Computed values

crystal  symmetry  system  method  remark  result  measured
rock-salt gallium nitride  Fm-3m, #225  -1% biaxial strain in the (111) plane  WC  -  calculated bandgap energy 0.62 eV  unstrained GaN (wurtzite, P63mc): band gap = 3.4 eV (optical)
Fe3InSn2  P6/mmm  -  HSE12s  not the ground state  average DOS within approximately ±0.2 eV of the Fermi level 0.376 states/eV per atom; spin polarisation near the Fermi level -38.03 %; largest on-site spin moment 3.173 Bohr magnetons  -
Ba$_{4}$Ge$_{3}$O$_{10}$  I4/mmm, #139  +1.5% uniaxial strain along [110], other dimensions held  optPBE-vdW  -  strain-induced change in total energy 2.132 meV/atom; σ (uniaxial, tension positive) 3.634 GPa  -
Sb4SSeTe4  Pm, no. 6  -  LAK  doubtful: it includes the strain energy of another functional's geometry  E$_{form}$ -0.05 eV per atom  -
SrMgBr2  R-3m  -  r²SCAN  -  cell volume per atom 48.8 Å³ per atom  -
CuPd$_{3}$  Pmm2, #25  -  HSE06  -  E$_{form}$ -0.09 eV per atom  -
Sr3PdAs4  Immm  -1.2% biaxial strain in the (001) plane  r²SCAN  without LO-TO splitting  highest Γ-point phonon frequency 241 cm^-1  -
Ga$_{7}$P$_{5}$As$_{2}$  R3m, #160  -  SevenNet-l3i5+D3(BJ) (machine-learned potential)  -  E$_{form}$ -0.37 eV per atom  -